Simulation summary

According to PBE+U, BaHoO₄V (Aem2, #39) has a mean atomic volume of 14.2 Å^3/atom.

According to SevenNet-l3i5 (machine-learned potential), GeSiAs2O (Cc) has a formation energy of -0.51 eV per atom.

According to PBE+D3(BJ), NbS₈Ta₃ (Pmm2, #25) (-1% (010) biaxial strain) has a strain energy Es of 3.511 meV atom⁻¹ and a mean biaxial stress (tension positive) of -2.768 GPa.

At the MACE-MPA-0+D3(BJ) (machine-learned potential) level, S₃SeSnTi (P3m1, #156) (+1.6% (0001) biaxial strain) shows a mean atomic volume of 22.1 Å^3/atom.

At the MACE-MPA-0 (machine-learned potential) level, Bi₃K₅Sr₂ (I4/mmm, #139) shows a lowest Γ-point phonon frequency excluding acoustic modes (imaginary reported as negative) of 26.33 cm-1.

Experimentally, BaO3Ti (Pm-3m) has a band gap of 3.41 eV (thermal gap from high-temperature equilibrium conductivity (above 600 C), conductivity minimum vs PO2). According to GW (G0W0 from PBE), cubic perovskite BaO₃Ti has a computed lowest direct band-gap energy E_dir of 3.180 eV.

Experiment gives unstrained O4TaY (P2/c) a volume of 12.25 Å³/atom (diffraction). According to MACE-MPA-0 (machine-learned potential), M'-O₄TaY (-0.75% (001) biaxial strain) has a mean atomic volume of 12.6 Å^3/atom.

At the DFT (PBEsol) level, FeMgO₂ (R3̄m, #166) (+1.6% (0001) biaxial strain) shows a mean atomic volume of 9.6 Å^3/atom.

At the PBE+D3(BJ) level, GaInSSe (Pm, #6) (under uniaxial strain of +1.5% in the [100] direction, other dimensions fixed) shows a nearest-neighbor distance averaged over all atoms of 2.493 Å, a minimum distance from Se to its nearest neighbors of 2.495 Å and a maximum first-shell bond length around selenium of 2.631 Å.

At the GW (G0W0 from PBE) level, Mg4SSeTe2 (P-42m) shows a computed energy band gap of 2.98 eV.

According to PET-OMAD-S (machine-learned potential), HgS₂TeZn₂ (P3m1, #156) (with the lattice vectors of Cd₂HgS₂Te) has a K0 of 25 GPa.

At the DFT (PBEsol) level, Al₂As₂InSb (Imm2, #44) (-1% axial strain in the [001] direction) shows a reciprocal of the direction-averaged inverse hole effective mass of 0.119 m₀.

In the lab, Co2Zr (Fd-3m) shows a Debye temperature of 420 K (from elastic constants). According to DFT (PBEsol), Co₂Zr (Fd3̄m, #227) has a Poisson's ratio (Voigt–Reuss–Hill average) of 0.293, a polycrystalline P-wave velocity of 6.225 km s⁻¹, a vt (polycrystal) of 3.371 km s⁻¹ and a ΘD (elastic) of 474.9 K.

At the DFT (PBEsol) level, HfSe₆VZr (P3m1, #156) shows an electronic DOS in a window of about ±0.2 eV centered on the Fermi energy of 0.332 states/eV per atom, a spin polarization P close to the Fermi level of 60.33 % and a highest spin moment of any atom of 1.435 μ_B.

According to DFT (LDA), FeNi₂O₃ (P3̄m1, #164) (remark: doubtful: it includes the strain energy of another functional's geometry) has a formation energy of -0.80 eV per atom.

Measurements on SZn (F-43m) find a volume of 19.09 Å³/atom (diffraction). At the PBE+D3 level, sphalerite (SZn) shows a mean atomic volume of 19.4 Å^3/atom.

According to DFT (PBEsol), CuAlCl4 (P-42c) (+1% uniaxial strain along [001]) has a low-frequency dielectric constant of 4.7.

According to GW (G0W0 from PBE), AlCoO₃ (R3̄, #148) (pressurized to 9 GPa) has a computed energy band gap of 2.50 eV.

According to r2SCAN+rVV10, HfO₄Zr (P3̄m1, #164) has a computed lowest direct band-gap energy E_dir of 4.891 eV.

At the revPBE level, BaO₆SrZr₂ (P4/mmm, #123) shows a computed lowest direct band-gap energy E_dir of 3.530 eV.

At the PBE+D3(BJ) level, BiTe₄V (P6̄m2, #187) (with the lattice vectors of BiTaTe₄) shows a nearest-neighbor distance averaged over all atoms of 2.933 Å and a mean V-site bond distance (CN = 6) of 2.723 Å.

At the revPBE level, B₂Ga₃P₃Sb₂ (R3m, #160) (pressurized to 4 GPa) shows an electronic DOS in a window of about ±0.2 eV centered on the Fermi energy of 0.107 states/eV per atom.

Experiment gives unstrained B2SiV5 (I4/mcm) a volume of 11.38 Å³/atom (diffraction). According to DFT (PBEsol), T2-B₂SiV₅ (+1% axial strain in the [110] direction) has a mean atomic volume of 11.1 Å^3/atom.

At the SCAN level, AlBN₂ (P3m1, #156) (-2.4% (0001) biaxial strain) shows a computed lowest direct band-gap energy E_dir of 5.902 eV.

According to AM05, YAlO3 (Imma) (-0.75% uniaxial strain along [001]) (remark: doubtful) has a reciprocal of the direction-averaged inverse hole effective mass of 1.006 m₀.

At the PET-OMat-S (machine-learned potential) level, CCrSiZr (R3m, #160) shows a mean atomic volume of 13.6 Å^3/atom.

At the RPBE level, B1 BiLa shows a mean atomic volume of 38.0 Å^3/atom.

At the DFT (PBEsol) level, C₂HfZr (P4/mmm, #123) shows an electronic DOS in a window of about ±0.2 eV centered on the Fermi energy of 0.142 states/eV per atom, a Hill-averaged shear modulus GH of 180.2 GPa, an isotropic Young's modulus in the Voigt–Reuss–Hill (VRH) scheme of 434.3 GPa, a stiffness matrix element C11 of 477.4 GPa, a stiffness matrix element C12 of 150.8 GPa and a stiffness matrix element C13 of 107.2 GPa.

At the MACE-MPA-0 (machine-learned potential) level, CdHg₂S₃ (C222, #21) shows a lowest Γ-point phonon frequency excluding acoustic modes (imaginary reported as negative) of 22.87 cm-1.

At the revTPSS level, AlGa₂N₄Y (Pm, #6) shows a computed energy band gap of 1.58 eV.

When ScNbO4 (P2/c) is measured, the optical gap is 4.8 eV (from a fit with excitons, not a Tauc plot, at room temperature, by diffuse reflectance, on a powder). According to GW (G0W0 from PBE), ScNbO4 (P-4m2) has a computed lowest direct band-gap energy E_dir of 3.277 eV.

At the DFT (PBEsol) level, NbRuIrCo (Pmmm) shows a lowest Γ-point phonon frequency excluding acoustic modes (imaginary reported as negative) of 146.2 cm-1.